Simulation summary

Q: What does mTASK give for monoclinic Ni2AgS4 [P2/m] (under an applied pressure of 6 GPa)?
A: The near-Fermi-level density of states (DOS, window half-width ≈ 0.4 eV) is 0.290 states/eV per atom.

Task: estimate the DFT (r2SCAN) result for Sr2HfPtO6 [C2/m] (at 10 GPa).
Answer: volume 12.3 Å³/atom

Q: What does DFT (PBEsol) give for wurtzite MnTe (remark: not the ground state)?
A: The computed band-gap energy is 0.00 eV.
In the lab, MnTe (P63mc) shows a band gap of 2.4 eV (film, UV-Vis absorption).

Task: estimate the SevenNet-l3i5 (machine-learned potential) result for orthorhombic Ti2N2S [Cmc21] (-1% [001] uniaxial strain).
Answer: volume 18.2 Å³/atom